Compound & Space group & Case & measured & Theory & Result \\
\hline
orthorhombic uranium trioxide & Cmmm, No. 65 & - & UO3 (Pm-3m): volume = 17.82 Å³/atom (diffraction) & r2SCAN+rVV10 & volume 19.2 Å³/atom \\
Ti4Ni9Pd3 & Amm2 & - & - & DFT (r2SCAN) & enthalpy of formation -0.48 eV/atom \\
orthorhombic CaAu₂ & Fddd, No. 70 & non-spin-polarized & - & DFT (r2SCAN) & theoretical density 11.19 g/cm^3; cohesive energy per atom 3.63 eV/atom; density of states at the Fermi energy 0.27 per eV per atom \\
tetragonal VTcO₄ & I4₁md, No. 109 & - & - & DFT (r2SCAN) & volume 10.4 Å³/atom \\
monoclinic Li₃Lu₄AuO₈ & Pm, No. 6 & - & - & hybrid DFT (HSE06) & calculated bandgap energy 4.18 eV \\
orthorhombic Cs₂VSb₂ & Ibam, No. 72 & - & - & r2SCAN+rVV10 & enthalpy of formation -0.46 eV/atom \\
SiICl2 & C2/m & - & - & r2SCAN+D4 & volume 35.6 Å³/atom \\
cubic AcPd₂Bi & Fm-3m, No. 225 & - & - & DFT (r2SCAN) & enthalpy of formation -0.69 eV/atom \\
hexagonal PbNbS₂ & P6₃/mmc, No. 194 & - & - & DFT (r2SCAN) & S p character at E_F 14 % \\
La2GeI2 & R-3m & - & - & optB86b-vdW & enthalpy of formation -1.30 eV/atom \\
tetragonal BaEu₂SiO₅ & I4/mcm, No. 140 & - & - & DFT (PBE) & enthalpy of formation -2.89 eV/atom \\
2H-tantalum ditelluride & - & non-spin-polarized & - & r2SCAN+rVV10 & enthalpy of formation -0.40 eV/atom \\
tetragonal Sr₂MgGe₂O₇ & P-42₁m, No. 113 & - & - & GW (G0W0@r2SCAN) & calculated bandgap energy 6.66 eV \\
cubic thallium monosulfide & Pa-3, No. 205 & - & - & DFT (r2SCAN) & net magnetization 0.00 μB/atom \\
tetragonal Mg₂SiSe₄ & I-42m, No. 121 & - & - & HSEsol & net magnetization 0.00 μB/atom \\
cubic V₆IrSb & Pm-3, No. 200 & - & - & DFT (r2SCAN) & incompressibility 213 GPa \\